Calculated properties

Cd2SrRbKS4 in Cm, #8 by PET-OMat-S+D3(BJ) (machine-learned potential) => average volume per atom 27.5 Å3/atom
Nb4C2SeSTe2 in Cm, #8, +1.5% biaxial strain in the (100) plane by HSE06+D3(BJ) => average volume per atom 17.1 Å3/atom
zirconium monotelluride in P-6m2, #187 by DFT (LDA) => average volume per atom 23.1 Å3/atom; vs measured: volume = 23.63 Å³/atom (diffraction)
Sr3CaS4 in P4/mmm, #123 by DFT (LDA) => average volume per atom 24.9 Å3/atom
LiNCO in Cmcm, #63 by rVV10 => average volume per atom 10.8 Å3/atom
wurtzite zinc selenide in P6_3mc, #186, at 4 GPa by DFT (LDA) => average volume per atom 20.5 Å3/atom; vs measured: ZnSe (P63mc) at ambient pressure: volume = 22.39 Å³/atom (diffraction)
wurtz-kesterite copper zinc silicon sulfide, +1% uniaxial strain along [100] by hybrid DFT (HSE06) => average volume per atom 18.5 Å3/atom; vs measured: unstrained Cu2ZnSiS4 (Pmn21): volume = 18.26 Å³/atom (296 K, diffraction)
Cu3Ta in P4/mmm, #123 by DFT (LDA) => average volume per atom 12.5 Å3/atom
Hf3Au in Pm-3n by hybrid DFT (HSE06) => average volume per atom 20.4 Å3/atom
GaInSb2 in Pmn2_1, #31 by r2SCAN+SOC => average volume per atom 31.9 Å3/atom
ZnMgSeTe in I2_12_12_1, #24, at 8 GPa by PET-OMAD-S (machine-learned potential) => average volume per atom 23.9 Å3/atom
PbGe2Si5 in Pmm2 by DFT (LDA) => average volume per atom 22.6 Å3/atom
CsGeSbI6 in P312, #149 by MACE-MPA-0 (machine-learned potential) => average volume per atom 52.6 Å3/atom
open-framework silicon (Si24), -1.6% uniaxial strain along [010] by BEEF-vdW => average volume per atom 21.7 Å3/atom; vs measured: unstrained Si (Fd-3m): volume = 20.02 Å³/atom (298 K, diffraction)
RbCs2AsF6 in Fm-3m, #225 by mBEEF => average volume per atom 21.6 Å3/atom
Ba2HFI2 in P-4m2, +1.6% uniaxial strain along [110] by DFT (PBEsol) => average volume per atom 27.7 Å3/atom
SnGe2 in I41/amd by DFT (PBEsol) => average volume per atom 26.7 Å3/atom
Al2AsSb in P-4m2, #115, -0.5% uniaxial strain along [110] by hybrid DFT (HSE06) => average volume per atom 25.9 Å3/atom
Pd2NbTa in P4/mmm, #123 by optB88-vdW => average volume per atom 16.4 Å3/atom
GaZnAu2La in F222, #22 by optB88-vdW (remark: doubtful: it relaxed to a cell whose proportions differ from the given one's by over 8%) => average volume per atom 21.6 Å3/atom
ScZr2AgCu2Al3 in Amm2 by hybrid DFT (HSE06) => average volume per atom 17.4 Å3/atom
MgZr3 in I4/mmm, +1.5% biaxial strain in the (001) plane by BEEF-vdW => average volume per atom 22.9 Å3/atom
AlGa3AsSb3 in P3m1, #156, -1% uniaxial strain along [11-20] by hybrid DFT (HSE06) => average volume per atom 27.4 Å3/atom
germanium monoxide in P6_3mc, #186 by rev-vdW-DF2 => average volume per atom 16.7 Å3/atom